Computed values

- FeCo2Pd in P4mm, (110) surface, 3.7 Å film: PBE net magnetic moment 1.75 μB/atom
- monoclinic platinum thallium bismuth iodide Pt4Tl2Bi3I3 in Cm, no. 8, free-standing 2D crystal, 2L: r²SCAN+D3(BJ) theoretical smallest direct gap 0.980 eV
- monoclinic Sb2SeTe2 in C2/m, no. 12: HSE06 theoretical smallest direct gap 0.281 eV; vs measured: Sb2SeTe2 (alloy, R-3m): band gap = 0.38 eV (4.2 K, infrared transmission)
- (010)-oriented monoclinic ordered Mg0.25Zn0.75S0.75Se0.25 surface in Cm, no. 8, 7.8 Å thin film: PET-MAD-S 1.6 (machine-learned potential) surface energy 0.47 J/m2
- BiSb3Te6, Cl substituting for Te (site 2 of 6) in a sheet, 1 in 12: PBE lattice constant a 4.404 Å, lattice constant b 7.528 Å, height between the outermost atoms 7.415 Å, mean distance from the doped site to its 3 nearest neighbours 2.944 Å, change in area per atom 1.632 %
- Fe3N in P6322: PBEsol density of states within about 0.4 eV of the Fermi level 0.918 states/eV per atom, spin polarisation near the Fermi level -36.18 %, largest spin moment on one atom 1.949 μB; vs measured: ordered moment = 2 μB (powder, for Fe, SQUID magnetometry)
- (110)-oriented zinc-blende indium(III) phosphide surface in F-43m, no. 216, 22.9 Å thin film: PBEsol theoretical smallest direct gap 0.872 eV; vs measured: bulk InP (zincblende, F-43m): band gap = 1.34 eV (300 K, direct)
- Cs2Pb2Cl3IBr2 in Pmm2: PBEsol formation energy -1.43 eV/atom
- rhombohedral ordered W0.5Mo0.5S2 in R3m, no. 160, P-on-S substitution (PS) (site 4 of 4), substitution level 1/16: r²SCAN+D3(BJ) theoretical widest gap near the Fermi level 0.653 eV, theoretical gap between filled and empty levels 0.000 eV; vs measured: W0.5Mo0.5S2 (R3m): optical gap = 1.87 eV (nanostructure, 1 layer, 295 K, reflectance contrast)
- Pt6TeSe10S, free-standing 2D crystal: GFN1-xTB (tight binding) energy of mixing from Pt3Se5S and Pt3TeSe5 as such sheets -0.473 meV/atom
- (100)-oriented orthorhombic intermetallic RuNi3 surface in Pmmn, no. 59, 8.2 Å thin film: PET-OMat-S (machine-learned potential) surface energy 2.04 J/m2
- Y3Sc4InN8 in Pm, neutral Y-on-Sc antisite (site 3 of 4), 32-atom cell, from the pure elements: PBE formation energy 0.43 eV